Calculated properties

compound	symmetry	case	experimental value	method	remark	result
CoNiGeSi	P21/m	-	-	PBEsol	-	minimum interatomic distance 2.277 angstrom
InGaN2	P3m1	(11-20) face, 5.0 Å film	-	HSE06@PBE	-	IP 6.12 eV
orthorhombic Bi2Se3	-	(100) face, 5.8 Å film	-	optB86b-vdW	doubtful: it includes the strain energy of another functional's geometry	specific surface energy 0.25 J/m²
tetragonal YOCl	P4/nmm	Sr substituting for Y, 1 in 8	-	LDA	doubtful: the moment doesn't fit the electron count, so bands are partly filled on this k-mesh	net spin magnetisation per cell 0.612 μB; max. atomic spin moment m_s 0.070 μB
Nb2WVO8	P2/m	-	-	LDA	-	formation energy from the elements -2.68 eV atom⁻¹
ZrTiSn3Se10	Cm	-	-	PET-OMAD-S (machine-learned potential)	doubtful: it includes the strain energy of another functional's geometry	formation energy from the elements -0.65 eV atom⁻¹
RuPdZnPb	P4mm	(110) face, 11.4 Å film	-	r2SCAN+SOC	doubtful: it includes the strain energy of another functional's geometry	specific surface energy 0.85 J/m²
In2Ga2Al2Sb5As	Pm	-	-	PBE	doubtful: it includes the strain energy of another functional's geometry	mixing energy relative to InGaAlAs3 and InGaAlSb3 in the Pm structure 16.86 meV per atom
MoCo3	Pm-3m	(111) face, 6.1 Å film	-	PBE	-	electronic density of states near the Fermi level (within about 0.2 eV) 1.270 states/eV per atom; spin polarization ratio near the Fermi energy -29.80 %; max. atomic spin moment m_s 0.621 μB
beta-Si3N4	-	neutral V_Si center, 28-atom cell	-	LDA	doubtful: the moment doesn't fit the electron count, so bands are partly filled on this k-mesh	net spin magnetisation per cell 3.714 μB; max. atomic spin moment m_s 0.962 μB
BaSrTi2O6	R3m	-	-	RPBE	doubtful: it includes the strain energy of another functional's geometry	mixing energy relative to BaTiO3 and SrTiO3 in the R3m structure 8.365 meV per atom
Y2ScInN4	I-4m2	Si_In center, 1 in 4	-	PBEsol	-	a-axis length 4.723 angstrom; cell length c 9.363 angstrom; average nearest-neighbor distance at the 6-coordinate dopant site 2.207 angstrom; volumetric strain based on volume per atom -0.881 %
pyrite-type RuS2	-	-	volume 14.72 Å³/atom (diffraction)	r2SCAN	-	mean atomic volume 14.9 Å³/atom
C54 TiSi2	-	(100) face, 4.8 Å film	-	optB88-vdW	doubtful: it includes the strain energy of another functional's geometry	specific surface energy 2.01 J/m²
rock-salt NaI	-	(110) face, 4.5 Å film	-	PBEsol	-	specific surface energy 0.19 J/m²
TiSnSe4	P2/m	2D form, 1 layer	-	PBEsol	doubtful: it includes the strain energy of another functional's geometry	formation energy from the elements -0.66 eV atom⁻¹